DFT results

[GGA-PBEsol] O6 Rb1 Sb1 V2 (I-42m), P = 9 GPa: computed bandgap = 0.0 eV
[r2SCAN meta-GGA] Mo1 O3 (Cmcm), +0.8% (100) biaxial strain: computed bandgap = 0.3 eV [lab value: unstrained Mo1 O3 (orthorhombic alpha-Mo1 O3, Pnma): band gap 3.2 eV]
[GGA-PBEsol] Al1 Au1 Hf2 (I4/mmm): elastic tensor component C13 = 118.1 GPa, elastic tensor component C33 = 213.7 GPa, elastic tensor component C44 = 91.72 GPa, ν (Hill average) = 0.357, longitudinal sound velocity vl (polycrystalline) = 3.838 km/s, polycrystalline transverse sound velocity = 1.810 km/s
[r2SCAN meta-GGA] Cu7 Mg1 S5 Se3 (P3m1), +0.5% (0001) biaxial strain: volume per atom = 19 Å³/atom
[PBEsol+DMFT] ordered NiSi1.5Ge0.5 (Pn-3m): maximum dynamically screened moment of a d shell in the paramagnetic state = 0.036 Bohr magnetons, max. instantaneous d moment = 0.973 Bohr magnetons, QP mass enhancement = 1.067
[MACE-MPA-0 (machine-learned potential)] Co4 Mn3 (I4/mmm): wavenumber of the lowest-lying optical phonon at the Brillouin zone centre (negative if imaginary) = 119.0 cm^-1
[r2SCAN+D3(BJ)] F1 Se1 Y1 (C2/m): incompressibility = 68 GPa
[TASK] Zr4TiIn5 (P4/mmm): power reflection coefficient at 589 nm = 45.51 %, index of refraction n for 589 nm light = 3.060, extinction coefficient κ (λ = 589 nm) = 2.445, index of refraction n for 193 nm light = 1.554, extinction coefficient κ (λ = 193 nm) = 2.825
[r2SCAN-L] cristobalite-type PNO (I212121): directionally averaged hole effective mass (harmonic mean) = 2.125 m_0
[WC] Ni2 Pd1 (P-3m1), +1.5% (0001) biaxial strain: magnetization M = 0.6 μB per atom
[PBEsol+D3(BJ)] Ga2 La1 Zn4 (Cmmm), P = 20 GPa: density of states within about 0.2 eV of the Fermi energy = 0.260 states/eV per atom
[GW (G0W0 from r2SCAN)] As1 Ga5 N2 P2 (Imm2), -2% strain applied along the [010] axis: computed bandgap = 1.2 eV
[HSE06 hybrid DFT] ZrRhPdPt (Pmmm): density of states within about 0.2 eV of the Fermi energy = 0.491 states/eV per atom, Fermi-surface average of vF = 5.430 10⁵ m/s
[GGA-PBEsol] Co1 Fe1 V1 (P4/nmm): magnetization M = 0.7 μB per atom
[MACE-MPA-0 (machine-learned potential)] AuNiCo6In4 (P3m1): wavenumber of the lowest-lying optical phonon at the Brillouin zone centre (negative if imaginary) = 35.31 cm^-1
[r2SCAN meta-GGA] Cl1 F3 H2 Na6 (Cm): elastic-constant Debye temperature TD = 432.6 K